* YAu5 (F-43m): r2SCAN meta-GGA formation energy -0.48 eV per atom
* Ru2CoAg (P3m1): r2SCAN meta-GGA formation energy 0.27 eV per atom
* Ba2ThCu2Se5 (C2/m): SevenNet-0 (machine-learned potential) formation energy -1.47 eV per atom
* CaMg2S3 (P-3m1): DFT (PBEsol) formation energy -1.72 eV per atom
* distrontium copper trioxide (Immm): DFT (PBEsol) formation energy -2.19 eV per atom
* Sr4Sb2O (I4mm): r2SCAN meta-GGA formation energy -1.83 eV per atom
* MgY2GeO6 (R-3): r2SCAN meta-GGA formation energy -3.10 eV per atom
* Sn4PtS10 (C2/m), sheet, 1 layer thick: SevenNet-0+D3(BJ) (machine-learned potential) formation energy -0.43 eV per atom
* HfPdGe (Pnma): optB88-vdW (remark: doubtful: it includes the strain energy of another functional's geometry) formation energy -0.79 eV per atom
* hexagonal tungstic oxide (P63/mcm): rVV10 (remark: doubtful: it includes the strain energy of another functional's geometry) formation energy -2.28 eV per atom; vs expt.: WO3 (P21/c): formation enthalpy -842.9 kJ/mol
* ScRh2Pt (P4/mmm): LAK formation energy -0.82 eV per atom
* Au2Bi2O2SeS (Imma): SevenNet-l3i5 (machine-learned potential) formation energy -0.62 eV per atom